Calculated properties

| Formula | Symmetry | System | expt. | Method | Remark | Result |
|---|---|---|---|---|---|---|
| tetragonal Sr2SnTiO6 | I4/m, No. 87 | - | - | PBEsol | - | lattice constant a 5.585 Å; lattice constant c 8.030 Å; density 5.806 g/cm³; mean distance to the nearest neighbour 2.092 Å; shortest distance from Ti to its first shell of neighbours 1.953 Å; longest distance from Ti to its first shell of neighbours 1.958 Å |
| monoclinic Al4Se3S | Pm, No. 6 | - | - | PBE0@PBE | - | computed band gap 2.53 eV |
| Ga2AlN3 | I-4m2 | +4.5% shear strain between [100] and [001] | - | PBEsol | - | mean distance to the nearest neighbour 1.908 Å; shortest distance from N to its first shell of neighbours 1.883 Å; longest distance from N to its first shell of neighbours 1.966 Å |
| CdHgSTe | R3m | - | - | HSE06 | doubtful: the step to a band edge, which was taken from another method's bands, may not hold here | computed band gap 0.00 eV |
| orthorhombic PVO4 | Cmcm, No. 63 | -2.4% uniaxial strain along [100] | unstrained PVO4 (Cmcm): ordered moment 0.8 μB (for V, 2 K, neutron powder diffraction) | PBEsol | not the ground state | largest spin moment on one atom 1.505 μB |
| alpha-Ti3Au | - | - | a = 4.096 Å (L1_2) | PBEsol | - | lattice constant a 4.019 Å; density 8.713 g/cm³; mean distance to the nearest neighbour 2.842 Å |
| InGaSb2 | P3m1 | - | - | PBE | without LO-TO splitting | highest zone-center phonon 197 cm⁻¹ |
| hexagonal WPtS4 | P-6m2, No. 187 | -1% biaxial strain in the (0001) plane | - | PBE+D3(BJ) | - | strain normal to the (0001) plane 0.667 % |
| monoclinic Zn2SiGeN4 | Pc, No. 7 | +1% biaxial strain in the (001) plane | - | mBJ | - | hole mass (harmonic mean over directions) 1.245 m_e |
| orthorhombic Mg2ZnO3 | Immm, No. 71 | +1.5% biaxial strain in the (001) plane | - | PBEsol | without LO-TO splitting | highest zone-center phonon 480 cm⁻¹ |
| Nb2SC MAX phase | - | - | - | PBEsol | - | density of states within about 0.2 eV of the Fermi level 0.413 states/eV per atom |
| 9R-BaMnO3 | R-3m | - | - | PBE | not the ground state; doubtful: it includes the strain energy of another functional's geometry | formation energy -2.29 eV per atom |
| wurtzite LiBr | P63mc | - | - | TPSS | doubtful: it includes the strain energy of another functional's geometry | energy relative to the rocksalt structure -3.44 meV/atom |
| tetragonal NaAgSe | P4/nmm, No. 129 | - | - | revPBE | - | volume 23.6 Å³ per atom |
| Ta | Im-3m | - | volume 18.01 Å³/atom (diffraction) | r²SCAN | - | volume 18.1 Å³ per atom |
| BiRu2AsO6 | R3 | - | - | MACE-MPA-0 (machine-learned potential) | doubtful: it relaxed to a cell whose proportions differ from the given one's by over 8% | formation energy -1.02 eV per atom |